Mn4Al6WO16 (space group I-4)
functional: PBE+U
formation energy: -2.8 eV per atom

CsNaPdI2Br4 (space group I-4m2), under 3 GPa pressure
functional: PET-OMAD-S+D3(BJ) (machine-learned potential)
volume: 28 Å³ per atom

MnAu (space group Pm-3m), +0.5% uniaxial strain along [001]
functional: DFT (LDA)
density: 13.97 g/cm³
mean distance to the nearest neighbour: 2.689 Å
shortest distance from Au to its first shell of neighbours: 2.689 Å
longest distance from Au to its first shell of neighbours: 2.689 Å
mean transverse strain: -0.244 %

CuGaSSe (space group Cc)
functional: DFT-PBE
electron effective mass: 0.07 electron masses

monoclinic HfO2 (space group P21/c)
functional: DFT-PBE
remark: without LO-TO splitting
highest zone-center phonon: 740 cm⁻¹
expt.: highest zone-centre phonon = 773 cm⁻¹ (Raman scattering)

Hf2MoCN2 (space group P3m1), ε_biax = -0.5% in the (0001) plane
functional: DFT (r2SCAN)
density of states within about 0.2 eV of the Fermi level: 0.329 states/eV per atom

SbScSe2Te (space group R3m)
functional: DFT (LDA)
calculated band gap: 0.3 eV

Ba2ZrSnO6 (space group Fm-3m)
functional: MACE-MPA-0 (machine-learned potential)
volume: 15 Å³ per atom